Simulation summary

K2Li2TiSe4 in C2/m / r2SCAN (remark: doubtful) / hole eff. mass (directional harmonic avg.) 0.476 m0
Ti₂Ru₃Al in No. 123, (001)-plane biaxial strain: +2.4% / PBEsol / cell volume per atom 14.3 Å³/atom
Cd₄SSeTe₂ in No. 160, (0001)-plane biaxial strain: -1% / PBEsol / calculated E_g 0.00 eV
ZnY₃N in No. 47 / PBEsol / bulk modulus K 70 GPa
LuCo₂Ge₂ in No. 139 / HSEsol / cell volume per atom 14.6 Å³/atom
NaLi₂VO₄ in No. 121 / r2SCAN / static dielectric constant 7.5
La₂NiP₂ in No. 139, (100)-plane biaxial strain: +3% / CHGNet 0.3.0 (machine-learned potential) / strain energy per atom 15.28 meV/atom / mean biaxial stress (tension positive) 3.086 GPa
ZnHg₃SSe₂Te in No. 25 / HSE06 / mixing energy relative to Hg₄SSe₂Te and Zn₄SSe₂Te in the Pmm2 structure 6.317 meV/atom
B20 RuGe, -1% uniaxial deformation along [111] / BEEF-vdW / strain energy per atom 1.321 meV/atom / σ (uniaxial, tension positive) -2.759 GPa
ZnHgS2 in Pmn21, +1.5% biaxial strain in the (001) plane, other dimensions held / TASK / calculated E_g 1.68 eV
Rh₃PtAl₄ in No. 123 / BEEF-vdW / formation energy per atom -1.03 eV per atom
fcc Y / PBEsol / density of electronic states g(E) within roughly 0.4 eV on either side of the Fermi level 1.541 states/eV per atom / G_VRH 24.46 GPa / Young's modulus E in the Hill approximation 61.38 GPa / second-order elastic constant C11 61.20 GPa / second-order elastic constant C12 31.99 GPa / second-order elastic constant C44 34.54 GPa [measured: Y (P63/mmc): shear modulus 26.2 GPa (polycrystal, 298 K), Young's modulus 66.2 GPa]
Nb₂GaAl₃ in No. 166 / r2SCAN / density of electronic states g(E) within roughly 0.2 eV on either side of the Fermi level 0.555 states/eV per atom
TiPtSSe3 in Pm, -0.75% biaxial strain in the (100) plane / rVV10 / cell volume per atom 21.5 Å³/atom
SiO₂ in No. 182, +1.6% uniaxial deformation along [0001] / PET-OMAD-S (machine-learned potential) / cell volume per atom 16.0 Å³/atom [measured: unstrained SiO2 (P3221): volume 12.54 Å³/atom (diffraction)]
Rb2SnMg2Te4 in C2/m / LDA (remark: doubtful: it includes the strain energy of another functional's geometry) / formation energy per atom -0.81 eV per atom